Calculated properties

ordered HgS₀.₄Se₀.₆ (space group No. 44) by PET-MAD-S 1.6 (machine-learned potential) -> volume 28.3 Å³/atom
ordered Sn₀.₇₅Ge₀.₂₅O (space group No. 1) by rVV10 -> volume 19.3 Å³/atom
Mg₆RuIn₂ (space group No. 189) by vdW-DF-cx -> volume 21.1 Å³/atom
CdAl₄As₄Se (space group No. 160) by DFT-LDA -> volume 23.3 Å³/atom
In₄BSb₅ (space group No. 44) by r2SCAN+SOC -> volume 31.2 Å³/atom
La4Ru4Si3Ge (space group I4mm) by HSE06 hybrid DFT -> volume 21.7 Å³/atom
L10 VIr (space group No. 123) by AM05 -> volume 13.4 Å³/atom; vs observed: volume 13.79 Å³/atom (diffraction)
Ca₂MgS₃ (space group No. 164) by DFT-LDA -> volume 20.3 Å³/atom